At the HSE06 level, a neutral gold vacancy (8-fold site) in Au3 Cu1 Mg4 (R-3m, No. 166) (32-atom supercell, elemental reference states) (remark: doubtful: it includes the strain energy of another functional's geometry) shows a formation energy of 1.02 eV.
According to rVV10, Sb1 Sc1 Se3 (P2_1/m, No. 11) has a theoretical band gap of 0.67 eV.
According to HSE06, neutral interstitial platinum in Ge1 Mg2 Pt1 Sr1 (I4mm, No. 107) (calculated in a cell of 25 atoms) has a density of states within about 0.4 eV of the Fermi level of 0.361 states/eV per atom.
According to PBEsol, La1 N1 Rh1 Si1(100) (P4/nmm, No. 129) (thickness t = 4.0 Å) has a surface energy of 1.51 J/m2.
According to MACE-MPA-0 (machine-learned potential), Hf2 Nb2 S3 Se1 Te4 (P1, No. 1) (remark: doubtful: it includes the strain energy of another functional's geometry) has a formation energy of -0.92 eV/atom.
According to r²SCAN, a silicon substitutional on aluminum in Al1 Cu2 Zr5 (C2/m, No. 12) (1/4 substitution) has a lattice constant a of 6.104 Å, a lattice constant b of 6.104 Å, a lattice constant c of 8.669 Å, a mean distance from the doped site to its 12 nearest neighbours of 3.044 Å and a change in volume per atom of -0.815 %.
According to PBEsol, a lithium substitutional on magnesium in Ag2 Mg1 Se4 Te1 (Imma, No. 74) (1/4 substitution) has a substitution energy of 0.69 eV.
According to PBEsol, Co1 Mg4 Rh3 Si2 (Amm2, No. 38) has a formation energy of -0.54 eV/atom.
When NiMoO4 (C2/m) is measured, the band gap is 2.2 eV and the ordered moment is 1.45 μB (for Ni, 1.5 K, neutron powder diffraction). At the RS-DDH level, α-nickel molybdate (C2/m, No. 12) shows a theoretical widest gap near the Fermi level of 3.676 eV, a theoretical gap between filled and empty levels of 3.676 eV and a largest spin moment on one atom of 1.706 μB.
At the MS2 level, Ge1 Pd1 Pt1 (P31m, No. 157) shows a density of states within about 0.4 eV of the Fermi level of 0.226 states/eV per atom.
According to HSE06, In1 N3 Sc2(100) (P4/nmm, No. 129) (thickness t = 8.0 Å) has a theoretical smallest direct gap of 0.390 eV.
According to r2SCAN+SOC, a bismuth substitutional on silicon (site 6 of 7) in C3 Ge4 Si7 (P1, No. 1) (1/14 substitution) has a density of states within about 0.4 eV of the Fermi level of 0.100 states/eV per atom.
At the r2SCAN+D3(BJ) level, As1 S1 Si1 (P-1, No. 2) shows a formation energy of -0.39 eV/atom.
According to PBEsol, Cu1 F2 S1 Sb1 (Cmcm, No. 63) has a volume of 16.7 Å³/atom.
At the PBEsol level, Co3 Cu4 (R3m, No. 160) shows a lattice constant a of 2.477 Å and a lattice constant c of 43.14 Å.
At the r²SCAN level, Al2 Ga1 N5 Sc2 (R3m, No. 160) shows a lattice constant a of 3.029 Å and a lattice constant c of 36.75 Å.
According to r²SCAN, Ac1 Cs1 Te2(11-20) (R-3m, No. 166) (thickness t = 9.7 Å) has an ionization energy of 4.41 eV.
At the rMGGAC level, a (11-20) thin film of As1 Au1 La1 (film thickness ~9 Å, plane indexed on the ordered lattice) shows a work function of 4.03 eV.
At the HSE06 level, the (110) surface of CaCoTeO5 (C2/c) (10.1 Å film) shows an electron affinity of 3.10 eV.
According to HSE06, Sn2SiGe (P63mc) has a theoretical band gap of 0.40 eV.
According to HSE12s, a (110) thin film of Bi1 Gd1 Pd1 (thickness ≈ 12 Å) has a theoretical band gap of 0.00 eV.
At the LDA level, Al2 Ca1 Cu2(100) (I4/mmm, No. 139) (thickness t = 8.3 Å) shows a work function of 3.61 eV.
At the HISS level, a lithium substitutional on molybdenum in A15 Mo3Al (Pm-3n, No. 223) (1/24 substitution) shows a density of states within about 0.4 eV of the Fermi level of 0.369 states/eV per atom.
According to HISS, the (11-20) surface of SrTiF6 (R-3m) (3.6 Å film) has an electron affinity of 3.62 eV.